We ran CAM-B3LYP on cubic BaZrO3 (on the r2SCAN structure) and found that its calculated energy gap is 7.91 eV. When it is measured, the band gap is 4.8 eV (cubic perovskite, powder, UV-visible spectroscopy).

When Tl2CeP2S7 [P21/c] is calculated with optB86b-vdW, the atomic volume is 25.0 Å³ per atom. Experimentally, it has a volume of 25.06 Å³/atom (175 K, diffraction).

We ran r2SCAN+rVV10 on XA-type Fe2CoSi and found that its Fe spin moment is 2.81 μ_B and its Co spin moment is 1.19 μ_B.

We ran rev-vdW-DF2 on Ba2CuTeO6 [C2/m] and found that its Cu spin moment is 0.52 μ_B.

When SrB6 [Pm-3m] is calculated with PBE, the ΔE_f is -0.45 eV/atom. Measurements on it find a formation enthalpy of -0.312 eV/atom (298 K).

We ran r2SCAN+rVV10 on niningerite (MgS) and found that its highest zone-centre mode frequency (LO/TO splitting included) is 411 cm⁻¹ and its longitudinal-optical (LO) phonon frequency at the Brillouin zone center is 411 cm⁻¹. Measurements on it find a zone-centre LO phonon of 430 cm⁻¹ (NaCl type).

When Cd2SiO4 [Fddd] is calculated with BLYP, the atomic volume is 13.5 Å³ per atom.

We ran r2SCAN on KTaO3 [Pm-3m] and found that its G_iso is 136 GPa, its polycrystalline Young's modulus E is 336 GPa, its aggregate Poisson's ratio is 0.235, its elastic stiffness constant C11 is 468 GPa, its elastic stiffness constant C12 is 83.0 GPa and its elastic stiffness constant C13 is 83.0 GPa. Experiment gives KTaO3 (Pm-3m) a shear modulus of 124 GPa, a Young's modulus of 316 GPa, a Poisson's ratio of 0.27, a C11 of 431 GPa (cubic, single crystal, 298 K) and a C12 of 103 GPa (cubic, single crystal, 298 K).

When dioptase (CuSiO3·H2O) is calculated with vdW-DF-cx, the calculated E_g^dir is 0.78 eV. Experimentally, CuSiO3·H2O (R-3) has a band gap of 3.8 eV (rhombohedral dioptase, hexahydrate, powder, 300 K, UV-VIS reflectance).

We ran r2SCANh on ScNi [Pm-3m] and found that its unit cell dimension a is 3.142 Å. In experiments on ScNi (Pm-3m), a = 3.171 Å (CsCl type).

We ran r2SCAN+rVV10 on beta-tungsten oxide (W10O29) and found that its magnetic moment per atom is 0.00 Bohr magnetons per atom.

We ran LAK on CsYCdSe3 [Cmcm] and found that its unit cell dimension a is 4.340 Å, its unit cell dimension b is 16.168 Å and its c-axis length is 11.319 Å. Experimentally, CsYCdSe3 (Cmcm) has a = 4.239, b = 15.819, c = 11.064 Å (153 K, diffraction, on the paper's own axes).

When WTe2 [Pmn21] is calculated with r2SCAN+rVV10, corrected for spin-orbit coupling, the ΔE_f is -0.10 eV/atom. In experiments on WTe2 (Pmn21), the formation enthalpy is -38 kJ/mol (single crystal, 298.15 K, fluorine combustion calorimetry).

We ran r2SCAN+D4 on orpiment (As2S3) and found that its sound velocity, longitudinal is 3.25 km s⁻¹, its transverse sound velocity is 1.93 km s⁻¹ and its Debye characteristic temperature is 200 K. Experimentally, As2S3 (amorphous) has a longitudinal speed of sound of 2.58 km/s (290 K), a transverse speed of sound of 1.49 km/s (290 K) and a Debye temperature of 165 K (low-temperature limit).

When Ta [Im-3m] is calculated with PBEsol, the G_iso is 68.9 GPa, the polycrystalline Young's modulus E is 186 GPa, the aggregate Poisson's ratio is 0.351, the elastic stiffness constant C11 is 286 GPa, the elastic stiffness constant C12 is 170 GPa and the elastic stiffness constant C13 is 170 GPa. As measured, it has a shear modulus of 68.9 GPa (293 K, isotropic aggregate), a Young's modulus of 185 GPa (bcc, 293 K), a Poisson's ratio of 0.34 (bcc, 298 K), a C11 of 267 GPa (bcc) and a C12 of 161 GPa (bcc, single crystal, 298 K).

We ran PBE on SbSBr [Pnma] and found that its ΔE_f is -0.45 eV/atom.

We ran OFR2 on C14 Laves phase TiCr2 and found that its atomic volume is 13.1 Å³ per atom. As measured, it has a volume of 14.05 Å³/atom (diffraction).

When CaF2 [Fm-3m] is calculated with PBEsol, the atomic volume is 13.2 Å³ per atom. When it is measured, the volume is 13.59 Å³/atom (diffraction).

We ran HSE06 on NaCrSi2O6 [C2/c] and found that its G_iso is 80.3 GPa, its polycrystalline Young's modulus E is 201 GPa, its aggregate Poisson's ratio is 0.248, its elastic stiffness constant C11 is 225 GPa, its elastic stiffness constant C12 is 92.9 GPa and its elastic stiffness constant C13 is 59.4 GPa.

We ran HSEsol on Li2SO4·H2O [P21] and found that its static dielectric constant κ is 4.9. Measurements on it find a static permittivity of 5.6 (298 K, component 11).

We ran r2SCAN on cubic spinel ZnGa2O4 and found that its unit cell dimension a is 8.343 Å. As measured, ZnGa2O4 (Fd-3m) has a = 8.34 Å (H1_1 (spinel type), diffraction).

When NbAu2 [P6/mmm] is calculated with r2SCAN+rVV10, corrected for spin-orbit coupling, the ΔE_f is -0.22 eV/atom.

When beta-HfB2O5 is calculated with optB86b-vdW, the atomic volume is 8.6 Å³ per atom.

We ran BLYP on Ba2HgS5 [Pnma] and found that its ΔE_f is -1.17 eV/atom.